GeSe2O6 (P21/c), -0.5% biaxial strain in the (100) plane; PBEsol0; calculated direct gap Eg,dir: 6.570 eV; vs observed: unstrained GeSe2O6 (P21/c): band gap = 5.27 eV (powder, optical diffuse reflectance)
Al5Ga (C2); PET-OMAD-S (machine-learned potential); volume: 22.6 Å^3/atom
K2Ba2BiSb (P-4m2), -0.75% biaxial strain in the (100) plane; DFT-r2SCAN; static relative permittivity: 9.1
MgSnTe2 (R-3m), at 1.5 GPa; PET-OMAD-S (machine-learned potential); lowest zone-center optical phonon frequency (negative if imaginary): 51.24 cm⁻¹
TaVSi2 (P2/m); DFT-PBEsol; shear sound speed (polycrystalline): 3.029 km s⁻¹; Debye temperature ΘD from the average sound velocity: 418.1 K
NiAuPb2 (P-3m1), -2.4% biaxial strain in the (10-10) plane; DFT-r2SCAN; c: 5.180 Å; ρ: 12.97 g/cm^3; average nearest-neighbor distance ⟨dNN⟩: 2.661 Å; shortest Pb–neighbor distance in the first coordination shell: 2.733 Å; largest Pb–ligand distance in the first coordination shell: 2.934 Å; strain component in the direction normal to (10-10): 3.057 %
LuRuIn5 (P4/mmm); DFT-HSE06; calculated Eg: 0.00 eV
Sc2NbAlC (P4/mmm); DFT-HSE06; DOS near EF (about ±0.2 eV): 0.440 states/eV per atom